Calculated properties

monoclinic Mg<sub>5</sub>STe<sub>3</sub>Se (Cm, monoclinic) by r2SCAN meta-GGA => mean electron effective mass 0.24 m_e
HfMn8Al3 (P3m1), In substituting for Al (next to 3 Al, 1 Hf and 12 Mn), 1 in 9 by r2SCAN meta-GGA (remark: doubtful: the cells may be in different spin or electronic states, so their differences needn't come from the stated change) => lattice constant a 5.168 Å, lattice constant c 8.403 Å, mean distance from the doped site to its 16 nearest neighbours 3.090 Å, change in volume per atom 16.23 %
rhombohedral LaCuO<sub>3</sub> (R-3c, rhombohedral), Er<sub>La</sub> center, 1/8 substitution by MS1 => density of states within about 0.4 eV of the Fermi level 0.197 states/eV per atom, spin polarisation near the Fermi level 9.65 %, net spin moment of the cell 5.029 μB, largest spin moment on one atom 2.884 μB
rhombohedral Sr<sub>2</sub>PtAl (R3m, rhombohedral) by HSE06 hybrid DFT => calculated band gap 0.00 eV
orthorhombic Cd<sub>3</sub>Zn<sub>2</sub>Se<sub>4</sub>Te (Imm2, orthorhombic) by r2SCANh => calculated widest gap near the Fermi level 1.374 eV, calculated gap between filled and empty levels 1.374 eV
SnSSe, S<sub>Se</sub><sup>0</sup> center in a sheet, calculated in a cell of 24 atoms by HSE06 hybrid DFT => ionization energy 6.98 eV
Au (Im-3m) by DFT-LDA => density of states within about 0.4 eV of the Fermi level 0.286 states/eV per atom
orthorhombic BaMg<sub>2</sub>AuSi (Fmm2, orthorhombic) by PET-MAD-S 1.6 (machine-learned potential) => volume 24.4 Å³/atom
rhombohedral SrSi<sub>2</sub> (R-3m, rhombohedral), K<sub>Sr</sub> center, 1/8 substitution by DFT (PBEsol) => substitution energy 1.52 eV
rhombohedral Ba<sub>3</sub>CaSr<sub>4</sub>Cd<sub>8</sub> (R3m, rhombohedral) by DFT (PBEsol) => volume 38.0 Å³/atom
hexagonal YbCu<sub>2</sub> (P6<sub>3</sub>/mmc, hexagonal), V<sub>Cu</sub><sup>0</sup> center (site 1 of 2), 36-atom host supercell, Yb-rich regime by HSE06 hybrid DFT (remark: doubtful: it includes the strain energy of another functional's geometry) => formation energy 0.78 eV
tetragonal ScPd<sub>2</sub>In<sub>7</sub> (I4/mmm, tetragonal), (100)-oriented surface, film thickness 6.8 Å by DFT (PBEsol) => surface energy 0.92 J/m2
monoclinic V<sub>2</sub>NiSi<sub>2</sub> (C2/m, monoclinic) by DFT (PBEsol) => calculated band gap 0.00 eV
tetragonal BaMg<sub>2</sub>AuAg (I4mm, tetragonal) by PET-OMAD-S (machine-learned potential) => formation energy -0.39 eV/atom
orthorhombic Cd<sub>4</sub>HgS<sub>4</sub>Te (Imm2, orthorhombic) by Stillinger-Weber (force field) (remark: without LO-TO splitting) => highest zone-center phonon frequency 376 cm-1
orthorhombic Ta<sub>2</sub>VMn<sub>2</sub>Co (Cmcm, orthorhombic) by rSCAN => density of states within about 0.4 eV of the Fermi level 1.207 states/eV per atom
hexagonal VSn<sub>2</sub> (P6<sub>4</sub>22, hexagonal), (0001)-oriented surface, film thickness 4.9 Å by PET-OMat-S (machine-learned potential) => surface energy 0.72 J/m2
tetragonal YNb<sub>2</sub>Pd<sub>9</sub> (P4/mmm, tetragonal), V<sub>Pd</sub><sup>0</sup> center (site 2 of 4), calculated in a cell of 24 atoms by optB88-vdW => density of states within about 0.4 eV of the Fermi level 0.749 states/eV per atom
cubic Pt<sub>7</sub>Ge (Fm-3m, cubic), Ge<sub>Pt</sub><sup>0</sup> center (next to 12 Pt), 32-atom host supercell, Pt-rich regime by rev-vdW-DF2 => formation energy 0.76 eV
hexagonal Ta<sub>2</sub>MoN<sub>3</sub> (P-6m2, hexagonal), (11-20)-oriented surface, film thickness 7.3 Å by HISS => calculated band gap 0.00 eV
zinc-blende ZnS (F-43m), Cr substituting for Zn, 1 in 16 by HSE06 hybrid DFT => calculated widest gap near the Fermi level 1.177 eV, calculated gap between filled and empty levels 1.077 eV, net spin moment of the cell 4 μB, largest spin moment on one atom 3.606 μB; vs measured: undoped ZnS (β, F-43m): band gap = 3.54 eV (300 K)
monoclinic Bi<sub>2</sub>OS<sub>2</sub> (C2/m, monoclinic), freestanding sheet, 2-layer-thick film by rVV10 => calculated smallest direct gap 1.616 eV; vs measured: bulk Bi2OS2 (tetragonal layered, CeOBiS2 type, P4/nmm): band gap = 0.99 eV (powder, diffuse reflectance)
orthorhombic Ca<sub>2</sub>PtO<sub>4</sub> (Pbam, orthorhombic), F<sub>O</sub> center (next to 2 Pt), 1/16 substitution by GAM => net spin moment of the cell 0.998 μB, largest spin moment on one atom 0.569 μB
trigonal Pt<sub>5</sub>S<sub>4</sub>Se<sub>3</sub>Te<sub>3</sub> (P3m1, trigonal), V<sub>Te</sub><sup>0</sup> center (site 2 of 3), calculated in a cell of 45 atoms by SOGGA (remark: doubtful: the average over energy may be far from the value at the Fermi level itself, and can even change the other way) => density of states within about 0.4 eV of the Fermi level 0.328 states/eV per atom
monoclinic PdPtOCl<sub>2</sub> (C2/c, monoclinic) by MACE-MPA-0 (machine-learned potential) (remark: doubtful: it relaxed to a cell whose proportions differ from the given one's by over 8%) => volume 22.1 Å³/atom
cubic CrMnCoSi (F-43m, cubic), Cr<sub>Co</sub><sup>0</sup> center, calculated in a cell of 32 atoms by DFT (PBEsol) (remark: doubtful) => density of states within about 0.4 eV of the Fermi level 0.537 states/eV per atom, spin polarisation near the Fermi level 48.99 %, net spin moment of the cell 13.12 μB, largest spin moment on one atom 2.365 μB
tetragonal SrNbIr (P4/nmm, tetragonal), (100)-oriented surface, film thickness 6.8 Å by r2SCAN meta-GGA => surface energy 1.41 J/m2
orthorhombic Ba<sub>3</sub>Ag<sub>3</sub>Al<sub>2</sub>CdGe<sub>6</sub> (F222, orthorhombic) by DFT (PBEsol) (remark: doubtful: it relaxed to a cell whose proportions differ from the given one's by over 8%) => formation energy -0.40 eV/atom
orthorhombic Ta<sub>5</sub>Al<sub>3</sub> (Cmmm, orthorhombic) by HSE12 => density of states within about 0.4 eV of the Fermi level 0.373 states/eV per atom
KNbO3 (Amm2), Ba substituting for K, 1 in 6 by DFT (PBEsol) => calculated widest gap near the Fermi level 1.696 eV, calculated gap between filled and empty levels 0.000 eV
tetragonal YAu<sub>2</sub>Ga<sub>2</sub> (P4/nmm, tetragonal), (100)-oriented surface, film thickness 8.5 Å by MS1 (remark: doubtful: it includes the strain energy of another functional's geometry) => surface energy 1.18 J/m2
Sc3As2 (Pnma) by r2SCAN+D3(BJ) (remark: doubtful: it includes the strain energy of another functional's geometry) => formation energy -1.38 eV/atom